First-principles data

When monoclinic Al2SrO4 (compare: elements) is calculated with LDA, the theoretical band gap in LDA is 4.34 eV. Measurements on it find an optical gap of 6.5 eV (onset of fundamental absorption in VUV spectra).
We ran LDA on CrBeZn2N4 [I-4] (compare: mixture) and found that its theoretical band gap in LDA is 0.90 eV.
We ran LDA on NiTiSi [P-62m] (compare: structure) and found that its theoretical band gap in LDA is 0.00 eV.
We ran LDA on MnPO3F [P6_3mc] (compare: mixture) and found that its theoretical band gap in LDA is 1.81 eV.